PBE0 run on Zn2P2S6 (C2/m) finished: calculated E_gap = 3.88 eV [measured: band gap 3.3 eV (optical absorption)]
PBE0 run on VGdO₄ (I4₁/amd) finished: calculated E_gap = 5.39 eV
AM05 run on CdCl2-type NiCl₂ (remark: it relaxed far from the starting structure) finished: calculated E_gap = 0.86 eV [measured: band gap 4.7 eV]
SCAN run on ZrI₃ (Pmmn) finished: calculated E_gap = 0.31 eV
DD-r²SCANH with spin-orbit coupling run on FeGa3 (P42/mnm), on the r2SCAN structure finished: calculated E_gap = 0.81 eV
LAK run on Nb₃Se₅Cl₇ (P2₁/m), on the r2SCAN+rVV10 structure finished: calculated E_gap = 1.42 eV [measured: band gap 1.49 eV (monoclinic, 300 K)]
BLYP run on CdEuGeSe₄ (Ama2) finished: calculated E_gap = 0.14 eV [measured: band gap 2.25 eV (orthorhombic)]
r²SCAN run on NbF₅ (C2/m) finished: calculated E_gap = 5.53 eV
r²SCAN0 run on Zn₂EuP₂ (P-3m1) finished: calculated E_gap = 1.49 eV
PBE0 run on wurtzite GaN (P63mc), on the r2SCAN structure finished: calculated E_gap = 3.88 eV [measured: band gap 3.4 eV (2H)]
BEEF-vdW run on 2H-MoSe₂ finished: calculated E_gap = 1.18 eV [measured: band gap 1.09 eV (indirect, bulk)]
optB86b-vdW run on γ-PbCsI₃ finished: calculated E_gap = 1.82 eV